Within r2SCAN0, Na2VO3 (Cmc21, orthorhombic) (keeping the Na2SiO3 lattice) is found to have a calculated E_gap of 4.13 eV.
Li8ZrO6 (R-3) was studied in HSE, where its calculated E_gap equals 6.71 eV.
Within HSE06@PBE, wurtzite beryllium telluride (-2.25% (0001) biaxial strain) (remark: doubtful: the step to a band edge, which was taken from another method's bands, may not hold here) is found to have a calculated E_gap of 2.51 eV. Experiment gives unstrained BeTe (zinc blende, F-43m) a band gap of 2.8 eV (300 K, indirect, optical reflection).
Within GGA-PBEsol, Ti2MoCN2 (P-3m1) (+2.4% uniaxial strain along [1-100]) is found to have a calculated E_gap of 0.00 eV.
Within GGA-PBEsol, ThNi2Ge2 (P4/nmm, tetragonal) is found to have a calculated E_gap of 0.00 eV.
Cu3Al (P4/mmm, tetragonal) (uniaxially strained by -4.5% along [001], zero transverse strain) was studied in r²SCAN, where its calculated E_gap equals 0.00 eV.
dipotassium triselenide (K2Se3) (Pnma, orthorhombic) was studied in HSE06@PBE, where its calculated E_gap equals 1.67 eV.
InGaN2 (P3m1, trigonal) was studied in rSCAN, where its calculated E_gap equals 0.68 eV. In the lab, In0.5Ga0.5N (alloy, wurtzite, P63mc) shows a band gap of 1.75 eV (film, 295 K, optical absorption).
SrAl2HfO6 (P4/mmm) was studied in PBE0@PBE, where its calculated E_gap equals 4.66 eV.
CaSrTi2O6 (Pmm2) (-1.5% biaxial strain in the (001) plane) was studied in r2SCANh, where its calculated E_gap equals 3.43 eV.
caesium copper trichloride (CsCuCl3) (C2221, orthorhombic) (-1% (001) biaxial strain) was studied in HSE, where its calculated E_gap equals 0.66 eV. In the lab, CsCuCl3 (hexagonal, P6122) shows an optical gap of 2.2 eV (film, 298 K, direct, UV-Vis Tauc plot).
Within HSE, a 2D sheet of WZrS3Se (keeping the WMoS3Se lattice) is found to have a calculated E_gap of 0.00 eV.